## PtWSe₄ (R-3m, No. 166)
revTPSS results
density of states within about 0.2 eV of the Fermi level: 0.231 states/eV per atom

## SrHg₄Ge₃ (P4/mmm, No. 123)
HSE06 results
elastic constant C33: 69.29 GPa
elastic constant C44: 21.68 GPa
Poisson's ratio (Hill average): 0.362

## CaZnSi (P-6m2)
LDA results
formation energy: -0.45 eV/atom

## Y₃Ni₃Zn₂N₂ (R-3m, No. 166)
PBEsol results
volume: 15.3 Å³/atom

## Zn2SnSSe2 (Imm2)
PBEsol results
lowest optical phonon at the zone centre (negative if imaginary): -111.8 cm⁻¹

## α-strontium monoaluminate
rigid-ion Morse (force field) results
volume: 13.3 Å³/atom
experimental value: volume 13.71 Å³/atom (diffraction)

## Ca₄PtAg (C2/c, No. 15), +2.4% biaxial strain in the (001) plane, other dimensions held
PBEsol results
theoretical band gap: 0.00 eV

## FeSn2 (Fddd), spins alternating (001) planes
PBEsol results
volume: 18.2 Å³/atom
experimental value: FeSn2 (I4/mcm): volume 18.97 Å³/atom (diffraction)

## Ir₂Sn₂SeS (Pc, No. 7)
HSE06 results
mean electron effective mass: 2.37 m_e

## YNi₂P₂ (Fddd, No. 70)
HSE06 results
theoretical band gap: 0.00 eV

## Ga8P7Sb (I-42m)
PBEsol+D3(BJ) results
mean electron effective mass: 0.14 m_e

## Fr3Cs2AgSbP (R3m)
PET-MAD-S 1.6 (machine-learned potential) results
lowest optical phonon at the zone centre (negative if imaginary): 27.27 cm⁻¹

## Co4Ag3Al (Cm)
LDA (VWN) results
net magnetic moment: 0.66 μB/atom

## TiFe₄In (F-43m, No. 216), +2.4% biaxial strain in the (111) plane
r2SCAN results
remark: doubtful
volume: 14.3 Å³/atom

## ordered RhIn₀.₂Al₀.₈ (P4/mmm, No. 123)
PBEsol results
bulk modulus: 200 GPa

## elemental nitrogen (N) (Immm, No. 71), at 4.5 GPa
rev-vdW-DF2 results
mean electron effective mass: 1.33 m_e